Simulation summary

[HSEsol] ellisite (Tl3AsS3) in R3m: computed smallest direct gap = 1.653 eV
[DFT (LDA)] SnMgO2, free-standing 2D crystal, -2% biaxial strain in its plane (remark: doubtful: it relaxed to a cell whose proportions differ from the given one's by over 8%): computed smallest direct gap = 2.350 eV
[GW (G₀W₀@PBE)] AgCu3O2 in R-3m, at 16 GPa (remark: doubtful: the step to a band edge, which was taken from another method's bands, may not hold here): computed smallest direct gap = 1.023 eV
[DFT-PBE] BaPbSn2O6 in P4/mmm, +3.6% shear strain between [110] and [001]: computed smallest direct gap = 1.949 eV
[WC] ScNiBi in F-43m, No. 216, on the lattice of ScNiSb: computed smallest direct gap = 1.145 eV
[PBEsol0] ordered Si0.5Ge0.5 in P3m1, No. 156, +2% biaxial strain in the (10-10) plane: computed smallest direct gap = 1.887 eV
[DFT-PBE] Y3TaO7 in Cmcm, No. 63, +2% biaxial strain in the (001) plane, other dimensions held: computed smallest direct gap = 3.609 eV
[WC] PbSiO3 in Pm-3m, No. 221, +0.8% biaxial strain in the (111) plane: computed smallest direct gap = 3.109 eV
[HSE06@PBE] MgZnSn2O6 in R3, No. 146, +3.6% biaxial strain in the (0001) plane: computed smallest direct gap = 3.292 eV
[HSE03] epsilon-InSe in P-6m2, No. 187, -1.5% biaxial strain in the (0001) plane: computed smallest direct gap = 1.188 eV; vs measured: unstrained InSe (P-6m2): band gap = 1.31 eV (4 K, near-band-edge photoluminescence peak)
[DFT-PBE] ordered Si0.5Ge0.25Sn0.25 in P-4m2, No. 115, +0.75% biaxial strain in the (001) plane (remark: doubtful: the gap is so narrow that the bands may be crossed or inverted): computed smallest direct gap = 0.154 eV
[HSE06+D3(BJ)] W4Se5S3 in Cm, -1.2% biaxial strain in the (100) plane: computed smallest direct gap = 1.771 eV